Simulation summary

We ran DFT (r2SCAN) on RbO$_{3}$I (space group No. 160) and found that its density ρ is 4.656 g/cc, its lattice parameter along the a axis is 6.392 Å and its average Rb-site bond length (12 nearest neighbors) is 3.229 Å. Experiment gives RbO3I (R3m) a density of 4.56 g/cm³ and a = 6.413 Å.
We ran hybrid DFT (HSE06) on BiSb$_{3}$S$_{3}$Te$_{3}$ (space group No. 44) and found that its calculated E$_{gap}$ is 0.00 eV.
When Mo3Cr2 (space group P4/mmm) is calculated with OFR2, the mean atomic volume is 13.8 Å3/atom.
When Sb4SSe3Te2 (space group R3m) (-1% biaxial strain in the (0001) plane) is calculated with HSE06+D3, the mean atomic volume is 27.9 Å3/atom.
When chromium dinitride (CrN$_{2}$) (space group No. 187) is calculated with DFT (PBEsol), the mean atomic volume is 7.7 Å3/atom.
When an ultrathin sheet of indium monotelluride (InTe) (constrained to the InSe lattice) is calculated with DFT (PBEsol), the valence band maximum below the vacuum level is 4.79 eV.
When W$_{2}$CoPt (space group No. 47) is calculated with DFT (PBEsol), the incompressibility is 313 GPa.
We ran vdW-DF2 on Pt$_{5}$NiGe$_{3}$ (space group No. 38) and found that its calculated E$_{gap}$ is 0.00 eV.
We ran HSE12s on ordered InTe$_{0.5}$Se$_{0.5}$ (space group No. 164) and found that its calculated minimum vertical band gap is 0.949 eV.
We ran PET-OMAD-S (machine-learned potential) on Pb$_{3}$Cd$_{2}$Sn$_{3}$S$_{8}$ (space group No. 8) and found that its mean atomic volume is 23.3 Å3/atom.
We ran DFT (r2SCAN) on strontium chloride (SrCl$_{2}$) (space group No. 194) and found that its calculated minimum vertical band gap is 4.337 eV. When SrCl2 (Fm-3m) is measured, the band gap is 7.5 eV (Cl K and L2).
When NaHgS (space group No. 12) is calculated with DFT (LDA) (remark: doubtful), the average electron effective mass is 0.42 m₀.
We ran DSH on CsLiZrF$_{6}$ (space group No. 149) and found that its calculated E$_{gap}$ is 13.06 eV.
We ran PBEsol+DMFT on LiMn2Rh3 (space group P4/mmm) and found that its maximum long-time d-shell magnetic moment in the paramagnetic phase is 3.680 Bohr magnetons and its largest instantaneous d-shell magnetic moment is 3.837 Bohr magnetons.
When Ti$_{4}$Co$_{3}$ (space group No. 148) is calculated with DFT (PBEsol), the lattice parameter along the a axis is 11.13 Å, the unit cell dimension c is 5.100 Å, the density ρ is 6.707 g/cc and the mean nearest-neighbour (NN) spacing is 2.522 Å.
When an ultrathin sheet of tin disulfide (SnS$_{2}$) (strained -2.4% along both in-plane axes) is calculated with DFT (LDA), the electron affinity (EA) is 5.26 eV.